DFT results

Crystal, Symmetry, Case, Theory, Volume [Å³/atom], experimental value
bismuth oxysulfide, Pnnm, (100) in-plane biaxial strain of +1.5%, r²SCAN, 18, -
ordered Sn0.5Ge0.5Se, R-3m, -, PET-OMAD-S (machine-learned potential), 24, -
InKSe2, I-42d, -, GGA-PBEsol, 32, InKSe2 (C2/c): volume 31.17 Å³/atom (diffraction)
In3PtPd2Ti3, P-62m, uniaxial strain ε = +3.6% along [0001], GGA-PBEsol, 17, -
AlMnCu2O4, P-3m1, -, CHGNet 0.3.0 (machine-learned potential), 11, -
β-tellurium dioxide, -, at p = 2 GPa, r2SCAN+D3(BJ), 14, TeO2 (Pbca) at ambient pressure: volume 15.36 Å³/atom (diffraction)
tetrafluorobenzene, P2_1/c, at p = 8 GPa, LDA, 8, "C6H2F4 (P21/c) at ambient pressure: volume 11.81 Å³/atom (173 K, diffraction)"
SnRhTe, P2_1/c, at p = 1 GPa, HSE, 22, -
TiW2S5Te, Cm, -, PET-OMat-S+D3(BJ) (machine-learned potential), 19, -
C20H8Cl4N2, P21/c, at 4 GPa, r2SCAN+D3(BJ), 10, "C20H8Cl4N2 (P21/c) at ambient pressure: volume 11.88 Å³/atom (150 K, diffraction)"
Zr3TiO8, I-42m, -, GGA-PBEsol, 11, -
La8P4Se2S, C2/m, uniaxial strain ε = -1.6% along [010], r²SCAN, 29, -
NiPd2RuSi4, Pm, uniaxial strain ε = +1% along [010], r²SCAN, 14, -
tin monosulfide, P4/nmm, initial symmetry P4/nmm, LDA, 24, SnS (Pnma): volume 24.31 Å³/atom (diffraction)
L12 PtNi3, Pm-3m, +3% uniaxial strain along [110], MEAM (force field), 12, -
Sc5Ge3, P6_3/mcm, uniaxial strain ε = +2.4% along [1-100], PET-OMAD-S (machine-learned potential), 20, -